Simulation summary

compound; space group; case; functional; remark; result; experiment
ordered RbCl0.8I0.2; P4/mmm; -; PET-MAD-S 1.6 (machine-learned potential); -; "shear modulus (Hill average) 6.86 GPa; Young's modulus (Hill average) 17.52 GPa; elastic constant C11 23.19 GPa; elastic constant C12 8.25 GPa; elastic constant C13 4.95 GPa; elastic constant C33 35.59 GPa"; -
ordered Ge0.75Si0.25; P-4m2; -; MACE-MPA-0 (machine-learned potential); -; "shear modulus (Hill average) 43.50 GPa; Young's modulus (Hill average) 109.7 GPa; elastic constant C11 142.6 GPa; elastic constant C12 31.04 GPa; elastic constant C13 55.99 GPa; elastic constant C33 116.2 GPa"; -
AgCd2OH3; P4/mmm; -; MACE-MPA-0 (machine-learned potential); -; "shear modulus (Hill average) 16.52 GPa; Young's modulus (Hill average) 46.12 GPa; elastic constant C11 109.8 GPa; elastic constant C12 67.09 GPa; elastic constant C13 61.02 GPa; elastic constant C33 81.53 GPa"; -
FeCo2Ni; Cmmm; -; EAM (force field); -; "shear modulus (Hill average) 56.78 GPa; Young's modulus (Hill average) 152.6 GPa; Poisson's ratio (Hill average) 0.343; longitudinal speed of sound in a polycrystal 5.249 km/s; transverse speed of sound in a polycrystal 2.563 km/s; elastic Debye temperature 383.5 K"; -
HfMoCAs; P3m1; -; PET-OMAD-S (machine-learned potential); -; "shear modulus (Hill average) 101.6 GPa; Young's modulus (Hill average) 259.1 GPa; elastic constant C11 294.1 GPa; elastic constant C12 108.3 GPa; elastic constant C13 143.7 GPa; elastic constant C33 372.8 GPa"; -
NaLaSn2O6; Pmm2; -; MACE-MPA-0 (machine-learned potential); -; "shear modulus (Hill average) 71.43 GPa; Young's modulus (Hill average) 184.0 GPa; Poisson's ratio (Hill average) 0.288; longitudinal speed of sound in a polycrystal 6.306 km/s; transverse speed of sound in a polycrystal 3.439 km/s; elastic Debye temperature 478.2 K"; -
Pt3NiSi4; Pm; -; MACE-MPA-0 (machine-learned potential); -; "shear modulus (Hill average) 71.05 GPa; Young's modulus (Hill average) 188.2 GPa"; -
BaSrAsCl; P4/mmm; -; r2SCAN; -; "shear modulus (Hill average) 22.76 GPa; Young's modulus (Hill average) 56.55 GPa; elastic constant C11 66.14 GPa; elastic constant C12 30.18 GPa; elastic constant C13 8.62 GPa; elastic constant C33 102.7 GPa"; -
O3-sodium cobalt oxide; R-3m; -; revPBE; -; "shear modulus (Hill average) 84.60 GPa; Young's modulus (Hill average) 210.4 GPa; elastic constant C11 296.2 GPa; elastic constant C12 86.12 GPa; elastic constant C13 67.77 GPa"; -
Ga3As2Sb; Pm; -; MACE-MPA-0+D3(BJ) (machine-learned potential); -; "shear modulus (Hill average) 29.44 GPa; Young's modulus (Hill average) 76.20 GPa; Poisson's ratio (Hill average) 0.294; Vickers hardness (empirical estimate) 4.445 GPa; longitudinal speed of sound in a polycrystal 4.326 km/s; transverse speed of sound in a polycrystal 2.336 km/s"; -
Al5P3As2; I-4m2; -; PET-OMat-S+D3(BJ) (machine-learned potential); -; "shear modulus (Hill average) 43.62 GPa; Young's modulus (Hill average) 111.2 GPa; elastic constant C11 149.6 GPa; elastic constant C12 34.97 GPa; elastic constant C13 63.08 GPa; elastic constant C33 119.8 GPa"; -
scandium bismuthide; Fm-3m; at the lattice parameters of ScSb; PET-OMAD-S (machine-learned potential); -; "shear modulus (Hill average) 40.28 GPa; Young's modulus (Hill average) 104.0 GPa; elastic constant C11 201.7 GPa; elastic constant C12 23.13 GPa; elastic constant C44 22.09 GPa; Poisson's ratio (Hill average) 0.290"; -
KLaNb2O6; P4/mmm; -; MACE-MPA-0 (machine-learned potential); -; "shear modulus (Hill average) 65.31 GPa; Young's modulus (Hill average) 174.4 GPa; elastic constant C11 311.3 GPa; elastic constant C12 99.53 GPa; elastic constant C13 106.6 GPa; elastic constant C33 338.1 GPa"; -
Ca2CdZnO4; P4/mmm; -; SevenNet-l3i5 (machine-learned potential); -; "shear modulus (Hill average) 61.72 GPa; Young's modulus (Hill average) 158.7 GPa; elastic constant C11 201.4 GPa; elastic constant C12 86.28 GPa; elastic constant C13 80.25 GPa; elastic constant C33 213.0 GPa"; -
FePtNi2; Pmma; -; EAM (force field); -; "shear modulus (Hill average) 53.76 GPa; Young's modulus (Hill average) 146.9 GPa; Poisson's ratio (Hill average) 0.366; longitudinal speed of sound in a polycrystal 4.400 km/s; transverse speed of sound in a polycrystal 2.024 km/s; elastic Debye temperature 299.5 K"; -
SnO2; P3221; -; PBE; -; "shear modulus (Hill average) 6.71 GPa; Young's modulus (Hill average) 17.62 GPa; elastic constant C11 19.96 GPa; elastic constant C12 11.42 GPa; elastic constant C13 10.29 GPa"; SnO2 (P42/mnm): shear modulus 101.7 GPa, Young's modulus 263 GPa (298 K)
CdGeNSb; P3m1; -; PBEsol; -; "shear modulus (Hill average) 20.60 GPa; Young's modulus (Hill average) 55.61 GPa; elastic constant C11 109.5 GPa; elastic constant C12 47.84 GPa; elastic constant C13 29.63 GPa; elastic constant C33 121.7 GPa"; -
Ba2OsGaO6; Fm-3m; -; PBEsol; not the ground state; "shear modulus (Hill average) 87.07 GPa; Young's modulus (Hill average) 223.1 GPa; elastic constant C11 258.6 GPa; elastic constant C12 125.9 GPa; elastic constant C44 104.5 GPa; largest spin moment on one atom 1.227 μB"; -
Na2ZnNbO4; P-6m2; -; SevenNet-l3i5 (machine-learned potential); -; "shear modulus (Hill average) 15.43 GPa; Young's modulus (Hill average) 42.76 GPa; elastic constant C11 134.9 GPa; elastic constant C12 122.6 GPa; elastic constant C13 32.63 GPa; elastic constant C33 50.44 GPa"; -
zinc-blende Sn0.5Ge0.5; -; -; GFN1-xTB (tight binding); -; "shear modulus (Hill average) 20.12 GPa; Young's modulus (Hill average) 54.70 GPa; elastic constant C11 84.72 GPa; elastic constant C12 54.83 GPa; elastic constant C44 24.55 GPa"; -
AlScSi2O7; C2; -; SevenNet-0 (machine-learned potential); -; "shear modulus (Hill average) 75.03 GPa; Young's modulus (Hill average) 195.1 GPa"; -
Ag9In2Sn; P2/m; -; MACE-MPA-0 (machine-learned potential); -; "shear modulus (Hill average) 17.78 GPa; Young's modulus (Hill average) 49.09 GPa; Poisson's ratio (Hill average) 0.381; longitudinal speed of sound in a polycrystal 3.113 km/s; transverse speed of sound in a polycrystal 1.367 km/s; elastic Debye temperature 171.6 K"; -
ordered Sc0.75Al0.25N; C2/m; -; r2SCAN; -; "shear modulus (Hill average) 159.3 GPa; Young's modulus (Hill average) 385.1 GPa; Poisson's ratio (Hill average) 0.209; longitudinal speed of sound in a polycrystal 10.12 km/s; transverse speed of sound in a polycrystal 6.143 km/s"; -
ordered In0.75Ga0.25P; P-43m; at the lattice parameters of In3GaAs4; r2SCAN+rVV10; -; "shear modulus (Hill average) 36.19 GPa; Young's modulus (Hill average) 85.89 GPa; elastic constant C11 81.24 GPa; elastic constant C12 27.93 GPa; elastic constant C44 44.41 GPa"; -
nickel; -; -; PET-OMat-S (machine-learned potential); -; "shear modulus (Hill average) 93.12 GPa; Young's modulus (Hill average) 242.9 GPa; elastic constant C11 283.6 GPa; elastic constant C12 168.2 GPa; elastic constant C44 128.4 GPa"; shear modulus 73 GPa, Young's modulus 199.5 GPa (soft), C11 250.8 GPa (10 MHz pulse-echo), C12 154.9 GPa (single crystal, 300 K), C44 124.7 GPa (fcc)
BiRu2AsO6; R3; -; MACE-MPA-0 (machine-learned potential); doubtful: it relaxed to a cell whose proportions differ from the given one's by over 8%; "shear modulus (Hill average) 27.34 GPa; Young's modulus (Hill average) 74.47 GPa; elastic constant C11 145.0 GPa; elastic constant C12 103.0 GPa; elastic constant C13 64.21 GPa; elastic constant C33 96.32 GPa"; -
Li2BiNbO6; R3; -; PET-OMat-S (machine-learned potential); -; "shear modulus (Hill average) 64.24 GPa; Young's modulus (Hill average) 159.7 GPa; elastic constant C11 177.1 GPa; elastic constant C12 51.84 GPa; elastic constant C13 68.60 GPa; elastic constant C33 205.0 GPa"; -
Al4PAs2Sb; Cm; -; PET-OMat-S (machine-learned potential); -; "shear modulus (Hill average) 36.99 GPa; Young's modulus (Hill average) 93.11 GPa"; -
In5N4As; R3m; -; PET-MAD-S 1.6 (machine-learned potential); -; "shear modulus (Hill average) 38.42 GPa; Young's modulus (Hill average) 103.2 GPa; elastic constant C11 167.3 GPa; elastic constant C12 86.18 GPa; elastic constant C13 69.01 GPa; elastic constant C33 207.8 GPa"; -
Hf2WPtSi4; Pm; -; PET-OMat-S (machine-learned potential); -; "shear modulus (Hill average) 58.98 GPa; Young's modulus (Hill average) 157.5 GPa"; -
rubidium iodide; P63/mmc; at 1 GPa, starting from the P63/mmc structure; MACE-MPA-0+D3(BJ) (machine-learned potential); -; "shear modulus (Hill average) 5.92 GPa; Young's modulus (Hill average) 15.69 GPa; elastic constant C11 18.67 GPa; elastic constant C12 12.95 GPa; elastic constant C13 12.20 GPa; elastic constant C33 23.54 GPa"; "RbI (Fm-3m) at ambient pressure: shear modulus 5.03 GPa; RbI (NaCl structure, Fm-3m) at ambient pressure: Young's modulus 13.04 GPa (polycrystal, 298 K, Voigt-Reuss-Hill average of single-crystal constants, from single-crystal elastic constants)"
h-BN; P63/mmc; started as P63/mmc; LDA; -; "shear modulus (Hill average) 95.67 GPa; Young's modulus (Hill average) 234.7 GPa; energy relative to the P-6m2 structure 2.14 meV/atom"; "Young's modulus 85.22 GPa (hexagonal, ceramic, 297 K, hot-pressed, 97% BN, parallel to molding pressure); BN (cubic, F-43m): shear modulus 409 GPa"